{"formula": "Pd₃Au₃Ag", "sg": "P6₃/m", "case": "(10-10) facet, t_film = 12.9 Å", "xc": "AM05", "electronic density of states near the Fermi level (within about 0.2 eV) [states/eV per atom]": 0.637}
{"formula": "Fe2Co2Al7", "sg": "C2/m", "xc": "DFT-PBEsol", "K0 [GPa]": 144}
{"formula": "scheelite-type calcium molybdate", "case": "substitutional Ga on the Ca site, 1 in every 4 substituted", "xc": "HISS", "calculated width of the largest electronic gap close to EF [eV]": 3.238, "calculated E_LUMO − E_HOMO [eV]": 1.369, "total magnetic moment per cell [Bohr magnetons]": 1, "measured": "undoped CaMoO4 (I41/a): band gap 4.76 eV (single crystal, optical absorption edge)"}
{"formula": "ordered Mg₀.₄Zn₀.₆Se₀.₈Te₀.₂", "sg": "R3m", "xc": "SevenNet-l3i5 (machine-learned potential)", "remark": "without LO-TO splitting", "top zone-centre optical mode [cm^-1]": 297}
{"formula": "Li₂LaBiSe₄", "sg": "P2/m", "case": "neutral vacant Li site (site 2 of 2), 32-atom simulation cell, with respect to the elemental phases", "xc": "DFT-PBEsol", "E_f [eV]": 3.13}
{"formula": "RhPdAgIn", "sg": "F-43m", "case": "Li substituting for Pd, 1 in 8", "xc": "MACE-MPA-0 (machine-learned potential)", "substitution energy [eV]": -0.16}
{"formula": "WFe₂Al", "sg": "P4/mmm", "case": "(1 1 0) facet, t_film = 12.1 Å", "xc": "DFT-r2SCAN", "electron work function [eV]": 4.78}
{"formula": "silver aluminum telluride (AgAlTe₂)", "sg": "Pmn2₁", "case": "(0 1 0) facet, t_film = 8.8 Å", "xc": "DFT-HSE06", "calculated smallest direct gap [eV]": 1.321, "measured": "bulk AgAlTe2 (chalcopyrite, I-42d): band gap 2.27 eV (direct)"}
{"formula": "rhenium ditelluride (ReTe₂)", "sg": "Pa-3", "case": "(0 0 1) facet, t_film = 6.5 Å", "xc": "DFT-PBEsol", "E_surf [J/m²]": 0.28}
{"formula": "ordered Hg₀.₂₅Zn₀.₇₅S₀.₂₅Te₀.₇₅", "sg": "Amm2", "case": "(0 1 0) facet, t_film = 8.5 Å", "xc": "DFT-HSE06", "IP [eV]": 5.70}
{"formula": "Mg5Zn4", "sg": "I4/mmm", "case": "(100) surface, 4.4 Å film", "xc": "DFT-HSE06", "electron work function [eV]": 3.71}
{"formula": "epsilon-InSe", "sg": "P-6m2", "case": "sheet, 3 layers", "xc": "optB88-vdW", "harmonic average of the effective mass of holes over crystal directions [m₀]": 2.172}